Calculated properties

crystal & symmetry & case & functional & remark & highest optical phonon frequency at Γ [cm⁻¹] & expt. \\
\hline
ScZn₅ & No. 191 & - & MACE-MPA-0 (machine-learned potential) & without LO-TO splitting & 266 & - \\
MoMnFeAl & No. 216 & - & r2SCAN meta-GGA & without LO-TO splitting & 362 & - \\
ZrPd₃Te₂Se₆ & No. 1 & - & PET-OMAD-S (machine-learned potential) & without LO-TO splitting & 266 & - \\
Co₂Pb₅ & No. 166 & - & DFT (PBEsol) & without LO-TO splitting & 168 & - \\
ordered SbInSe₁.₅Te₁.₅ & No. 160 & - & MACE-MPA-0+D3(BJ) (machine-learned potential) & without LO-TO splitting & 188 & - \\
WCoFe₆ & No. 69 & - & EAM (force field) & doubtful: it relaxed to a cell whose proportions differ from the given one's by over 8%; without LO-TO splitting & 288 & - \\
Sr₂RhPt₃Si₄ & No. 115 & - & HSE06 hybrid DFT & without LO-TO splitting & 337 & - \\
PdNiCuSn & No. 47 & - & HSE06 hybrid DFT & without LO-TO splitting & 224 & - \\
Sr₂RhZn & No. 38 & - & SevenNet-l3i5 (machine-learned potential) & without LO-TO splitting & 206 & - \\
RbMgAuTe2 & I-4m2 & - & r2SCAN meta-GGA & without LO-TO splitting & 252 & - \\
Hf₅W₄ & No. 139 & - & PET-OMAD-S (machine-learned potential) & without LO-TO splitting & 168 & - \\
CuZnO2 & I41/amd & - & SevenNet-l3i5 (machine-learned potential) & without LO-TO splitting & 423 & - \\
Ag₃Al₄ & No. 166 & - & PET-OMAD-S (machine-learned potential) & without LO-TO splitting & 340 & - \\
C₂₂H₁₉NOSe & No. 1 & - & HSE06+D3(BJ) & without LO-TO splitting & 3230 & - \\
LaScRh2Te2 & P-4m2 & - & PET-OMat-S (machine-learned potential) & without LO-TO splitting & 207 & - \\
Co₄PtPd₂Ni₃ & No. 99 & - & DFT (PBEsol) & without LO-TO splitting & 263 & - \\
In₂Ga₅As₅Sb₂ & No. 160 & - & SevenNet-0 (machine-learned potential) & without LO-TO splitting & 216 & - \\
CuZrN₂ & No. 156 & - & HSE06 hybrid DFT & without LO-TO splitting & 630 & - \\
XeF2 & I4/mmm & at 2 GPa & r2SCAN+D3(BJ) & without LO-TO splitting & 495 & - \\
SrHfS₃ & No. 63 & - & MACE-MPA-0 (machine-learned potential) & without LO-TO splitting & 418 & - \\
YCoGe & No. 194 & - & MACE-MPA-0 (machine-learned potential) & without LO-TO splitting & 234 & - \\
HfTi₂Se₆ & No. 12 & - & SevenNet-l3i5 (machine-learned potential) & without LO-TO splitting & 251 & - \\
gray As & - & -1.2% biaxial strain parallel to (0001) & PBEsol+D3(BJ) & doubtful: it relaxed to a cell whose proportions differ from the given one's by over 8%; without LO-TO splitting & 229 & As (R-3m): highest zone-centre phonon = 256 cm⁻¹ (at room temperature, by Raman spectroscopy, on a single crystal) \\
CBr₄N₂S₃ & No. 33 & at p = 2 GPa & PET-OMAD-S+D3(BJ) (machine-learned potential) & without LO-TO splitting & 1337 & - \\
NiPbH₆ & No. 166 & - & optB88-vdW & without LO-TO splitting & 1907 & - \\
Cr₆GaGe & No. 200 & - & MACE-MPA-0 (machine-learned potential) & without LO-TO splitting & 285 & - \\
ZrAlFe2Ir2Ga2 & P-4m2 & - & MACE-MPA-0 (machine-learned potential) & without LO-TO splitting & 283 & - \\
Cd₃BN₃ & No. 123 & - & WC & without LO-TO splitting & 1668 & - \\
PuRh₃ & No. 221 & +3.6% (111) biaxial strain, out-of-plane dimension fixed & DFT (PBEsol) & without LO-TO splitting & 152 & - \\
CaAuHg3 & I4mm & - & PET-OMat-S (machine-learned potential) & without LO-TO splitting & 147 & - \\
N-Nb₂O₅ & No. 12 & +1.5% biaxial strain parallel to (100) & DFT (PBEsol) & without LO-TO splitting & 990 & unstrained Nb2O5 (H, P2/m): highest zone-centre phonon = 995 cm⁻¹ (298 K) \\
Sr₂La₂NiW₂O₁₂ & No. 166 & - & PET-OMat-S (machine-learned potential) & without LO-TO splitting & 824 & - \\